Calculated properties

SrMnBi₂ (I4̄m2, no. 119) by B3LYP => largest local magnetic moment (spin contribution) 4.150 μB [experimental value: SrMnBi2 (I4/mmm): ordered moment = 3.75 μB (for Mn, at 10 K, by neutron diffraction, on a single crystal)]
Co₂Fe₂Ru₂O₉ (P3̄c1, no. 165) by PBE+U => largest local magnetic moment (spin contribution) 4.220 μB
VBrCl (Cm, no. 8), +1% strain along the [100] axis, no transverse cell relaxation by optB88-vdW => largest local magnetic moment (spin contribution) 2.738 μB
K₃MoBr₆ (Fm3̄m, no. 225), in the unit cell of K₃MoCl₆ by SCAN => largest local magnetic moment (spin contribution) 2.420 μB
FeHg₃OF₆ (P6₃mc, no. 186) by PBE+U => largest local magnetic moment (spin contribution) 4.300 μB
nickel(II) carbonate (R3̄c, no. 167), +0.5% equibiaxial strain in (0001) by r²SCAN => largest local magnetic moment (spin contribution) 1.684 μB, strain energy 0.379 meV atom⁻¹, average in-plane stress (tensile positive) 1.656 GPa [experimental value: NiCO3 (R-3c): ordered moment = 1.9 μB (for Ni, at 4.5 K, by neutron diffraction, on a powder)]
Cu₂V₃TaO₈ (R3̄m, no. 166) by r²SCAN => largest local magnetic moment (spin contribution) 1.880 μB
cubic iron trifluoride (Pm3̄m, no. 221), +0.8% equibiaxial strain in (001) by PBE+U => largest local magnetic moment (spin contribution) 4.484 μB, strain energy 0.935 meV atom⁻¹, average in-plane stress (tensile positive) 2.028 GPa [experimental value: unstrained FeF3 (pyrochlore, Fd-3m): ordered moment = 3.32 μB (for Fe, neutron diffraction)]
Mn₂AlO₄ (Imma, no. 74), +1% equibiaxial strain in (001) by GGA-PBE (remark: doubtful: differences from other cells or methods may come from unequal k-meshes, smearings or other settings) => largest local magnetic moment (spin contribution) 3.566 μB
Sr3VSnO7 (I4mm) by r²SCAN => largest local magnetic moment (spin contribution) 0.940 μB
Rb₃MgMn₂F₉ (P6₃/mmc, no. 194) by PBE+U => largest local magnetic moment (spin contribution) 4.670 μB
CsScV₂O₇ (Pmc2₁, no. 26) by PBE+U => largest local magnetic moment (spin contribution) 0.000 μB
Na₂CuF₄ (P2₁/c, no. 14), +1.5% equibiaxial strain in (100) by GGA-PBE => largest local magnetic moment (spin contribution) 0.714 μB
MnGe3S2Se2 (Imm2), -1.5% biaxial strain in the (001) plane by DFT-LDA => largest local magnetic moment (spin contribution) 4.690 μB
Li₅Ni₂O₂F₅ (I4/mmm, no. 139) by PBE+U => largest local magnetic moment (spin contribution) 1.750 μB
Rb₂MnTe₂ (Ibam, no. 72), -1.5% equibiaxial strain in (001) by GGA-PBE => largest local magnetic moment (spin contribution) 4.683 μB, strain energy 2.095 meV atom⁻¹, average in-plane stress (tensile positive) -0.573 GPa
Bi₂FeAlS₆ (R3, no. 146) by GGA-PBEsol => largest local magnetic moment (spin contribution) 3.447 μB
HfVO4 (I-4m2), spins alternating (101) planes by GGA-PBEsol => largest local magnetic moment (spin contribution) 0.682 μB
In₂V₂O₃S₃ (C2, no. 5), AFM, alternating (100) planes by HSE => largest local magnetic moment (spin contribution) 1.414 μB
Ge₂MoCrTe₆, 2D form, in-plane uniaxial ε = +1%, ⊥ shortest lattice translation by GGA-PBE => largest local magnetic moment (spin contribution) 2.929 μB, strain energy 0.546 meV atom⁻¹, uniaxial stress (tension positive) 0.494 N/m
SnCrMnO₄ (P2₁2₁2₁, no. 19) by r²SCAN => largest local magnetic moment (spin contribution) 4.530 μB
rhombohedral BFO, external pressure of 10 GPa by LDA+U => largest local magnetic moment (spin contribution) 4.213 μB [experimental value: BiFeO3 (rhombohedrally distorted perovskite, R3c) at ambient pressure: ordered moment = 4.11 μB (single crystal, for Fe)]
EuNi4Cd4 (P63/mmc) by PBE+U => largest local magnetic moment (spin contribution) 6.720 μB
chromium sulfur bromide (Pmmn, no. 59), [001] axis strained uniaxially by -0.8% by rSCAN => largest local magnetic moment (spin contribution) 2.876 μB [experimental value: unstrained CrSBr (orthorhombic FeOCl-type, Pmmn): ordered moment = 3.09 μB (for Cr, 1.8 K, neutron powder diffraction)]
CaMn2Te3 (P-3m1) by HSE (remark: not the ground state) => largest local magnetic moment (spin contribution) 4.485 μB
magnesium chromite (Cmc2₁, no. 36), [001] axis strained uniaxially by +0.5% by GGA-PBE => largest local magnetic moment (spin contribution) 2.295 μB, strain energy 0.186 meV atom⁻¹, σ_uniaxial (tensile > 0) 1.405 GPa [experimental value: unstrained MgCr2O4 (phase not stated): ordered moment = 2.63 μB (for Cr, 4.2 K)]
Na₄FeO₃ (Cc, no. 9) by GGA-PBEsol => largest local magnetic moment (spin contribution) 3.018 μB
Cs₂FeGaS₄ (C2, no. 5) by WC => largest local magnetic moment (spin contribution) 3.517 μB
RbVFeO6 (Imma) by vdW-DF-C09 => largest local magnetic moment (spin contribution) 1.724 μB
LaFe₂SbO₆ (R32, no. 155), in the unit cell of LaSc₂SbO₆ by r²SCAN => largest local magnetic moment (spin contribution) 4.139 μB
Ni₃SO₆ (R3, no. 146) by PBE0 => largest local magnetic moment (spin contribution) 1.693 μB
FeNi₂O₄ (Fd3̄m, no. 227) by r²SCAN => largest local magnetic moment (spin contribution) 3.890 μB